Calculated properties

AlGaBaO4 (No. 5) by r²SCAN+U ΔSCF, scaled to measurement (remark: in a strongly distorted host) -> estimated energy of Ce³⁺'s lowest 4f-5d absorption 3.83 eV
GdOHS (No. 62) by r²SCAN+U ΔSCF, scaled to measurement -> estimated energy of Ce³⁺'s lowest 4f-5d absorption 2.99 eV
SrBrCl (Pnma) by r²SCAN+U ΔSCF, scaled to measurement -> estimated energy of Ce³⁺'s lowest 4f-5d absorption 4.28 eV
yttrium selenide fluoride (No. 194) by PBEsol ΔSCF, scaled to measurement -> estimated energy of Ce³⁺'s lowest 4f-5d absorption 2.59 eV
KGdC2O6 (No. 15) by PBEsol ΔSCF, scaled to measurement -> estimated energy of Ce³⁺'s lowest 4f-5d absorption 3.41 eV
sodium yttrium diphosphate (No. 11) by r²SCAN+U ΔSCF, scaled to measurement (remark: in a strongly distorted host) -> estimated energy of Ce³⁺'s lowest 4f-5d absorption 4.02 eV
ZnLa2BaO5 (No. 140) by PBEsol ΔSCF, scaled to measurement -> estimated energy of Ce³⁺'s lowest 4f-5d absorption 2.71 eV
GdLi3I3Br3 (No. 146) by r²SCAN+U ΔSCF, scaled to measurement -> estimated energy of Ce³⁺'s lowest 4f-5d absorption 3.28 eV
LuYO4 (No. 8) by r²SCAN+U ΔSCF, scaled to measurement -> estimated energy of Ce³⁺'s lowest 4f-5d absorption 2.90 eV
strontium gallate (No. 14) by PBEsol ΔSCF, scaled to measurement -> estimated energy of Ce³⁺'s lowest 4f-5d absorption 3.57 eV
GdBaCl5 (No. 15) by PBEsol ΔSCF, scaled to measurement -> estimated energy of Ce³⁺'s lowest 4f-5d absorption 3.54 eV
GdHO (F-43m) by PBEsol ΔSCF, scaled to measurement -> estimated energy of Ce³⁺'s lowest 4f-5d absorption 2.57 eV
pyrochlore LHO by PBEsol ΔSCF, scaled to measurement -> estimated energy of Ce³⁺'s lowest 4f-5d absorption 3.50 eV
LaYO4 (No. 8) by r²SCAN+U ΔSCF, scaled to measurement -> estimated energy of Ce³⁺'s lowest 4f-5d absorption 2.98 eV
Sr2SnO8H8 (No. 14) by r²SCAN+U ΔSCF, scaled to measurement -> estimated energy of Ce³⁺'s lowest 4f-5d absorption 3.68 eV
Ga16Sr8S31 (No. 1) by PBEsol ΔSCF, scaled to measurement -> estimated energy of Ce³⁺'s lowest 4f-5d absorption 3.04 eV
α-calcium zinc phosphate by r²SCAN+U ΔSCF, scaled to measurement -> estimated energy of Ce³⁺'s lowest 4f-5d absorption 3.91 eV
RbGdHgS3 (Cmcm) by r²SCAN+U ΔSCF, scaled to measurement -> estimated energy of Ce³⁺'s lowest 4f-5d absorption 2.75 eV
SrAl2O4 (P21) by r²SCAN+U ΔSCF, scaled to measurement -> estimated energy of Ce³⁺'s lowest 4f-5d absorption 3.69 eV
Zr3Sr4O10 (No. 61) by r²SCAN+U ΔSCF, scaled to measurement -> estimated energy of Ce³⁺'s lowest 4f-5d absorption 3.29 eV
Sr3Ga2N4 (Pnna) by r²SCAN+U ΔSCF, scaled to measurement -> estimated energy of Ce³⁺'s lowest 4f-5d absorption 2.36 eV
Al2SrSiO3N2 (No. 19) by PBEsol ΔSCF, scaled to measurement -> estimated energy of Ce³⁺'s lowest 4f-5d absorption 3.42 eV
SnBaO2 (No. 15) by PBEsol ΔSCF, scaled to measurement -> estimated energy of Ce³⁺'s lowest 4f-5d absorption 3.10 eV
BaSO4 (Pnma) by r²SCAN+U ΔSCF, scaled to measurement -> estimated energy of Ce³⁺'s lowest 4f-5d absorption 4.58 eV